Simulation summary

1. tetragonal Li₅PSe (P4/mmm): PBEsol+D3(BJ) computed minimum direct band gap 2.004 eV
2. rhombohedral GaIn₃YN₅ (R3m): HSE06 computed minimum direct band gap 1.207 eV
3. tetragonal strontium dicarbide (I4/mmm), +2.4% equibiaxial strain in (110), other strain components zero: HSE06 computed minimum direct band gap 3.814 eV, elastic strain energy 9.500 meV atom⁻¹, average in-plane stress (σ_xx + σ_yy)/2 (tensile > 0) 3.154 GPa
4. monoclinic KSeO₂H (P2₁/m): MGGAC computed minimum direct band gap 3.277 eV
5. GaAl2BN4 (I-4): TM computed minimum direct band gap 3.054 eV
6. triclinic Pb₂SnO₄ (P1), +4.5% equibiaxial strain in (001), other strain components zero: PBE0 computed minimum direct band gap 3.400 eV
7. SnZr3S8 (C2/m): HSE06+D3(BJ) computed minimum direct band gap 1.406 eV
8. Ga4C3 (R-3m): evGW0@PBEsol computed minimum direct band gap 2.080 eV
9. hexagonal KGeAs (P6₃mc): HSE06 computed minimum direct band gap 0.900 eV
10. Ag5BrI4 (I4/mmm), on the lattice of Na5BrI4: mBEEF computed minimum direct band gap 2.639 eV
11. rhombohedral titanium nitride bromide (R-3m): vdW-DF-cx computed minimum direct band gap 1.155 eV
12. orthorhombic NbLu₃O₇ (Cmcm), fixed La₃NbO₇ cell: optB86b-vdW computed minimum direct band gap 2.803 eV [experimental value: unstrained NbLu3O7 (alloy, Fm-3m): band gap 3.8 eV (absorption edge in optical transmission)]
13. Co2SbAsS2 (P21): HISS computed minimum direct band gap 2.189 eV
14. hexagonal LiKS (P-6m2): TASK computed minimum direct band gap 5.147 eV
15. monoclinic RhBiI₆ (C2), uniaxial [100] strain of -2.25%, laterally clamped: r2SCANh computed minimum direct band gap 2.009 eV
16. orthorhombic Mg₂BaSeS₂ (Immm): r2SCAN computed minimum direct band gap 2.347 eV
17. orthorhombic mercury oxide: HSE06+D3 computed minimum direct band gap 3.031 eV
18. trigonal Hg₃Mg₃S₄Se₂ (P3m1): HSE06 computed minimum direct band gap 0.877 eV, m_h* (harmonic average over directions) 0.315 m₀
19. tetragonal ordered Sr₀.₂₅Ca₀.₇₅S (P4/mmm), ε_[110] = +1.5%, uniaxial: BEEF-vdW computed minimum direct band gap 2.643 eV
20. trigonal TlMgO₆I (P312), under an applied pressure of 16 GPa: PBEsol computed minimum direct band gap 1.220 eV
21. rhombohedral CdPb₃S₂Se₂ (R3m), +2.4% shear deformation between [11-20] and [1-100]: DD-r2SCANH computed minimum direct band gap 1.135 eV
22. trigonal Al₂InP₂As (P3m1), +4.5% equibiaxial strain in (10-10): B1WC computed minimum direct band gap 1.114 eV
23. rhombohedral Zn₄Cd₃S₇ (R3m): GW (G₀W₀@r2SCAN) computed minimum direct band gap 2.490 eV
24. triclinic In₂K₂SiGe₃O₁₂ (P1): HISS+SOC computed minimum direct band gap 5.769 eV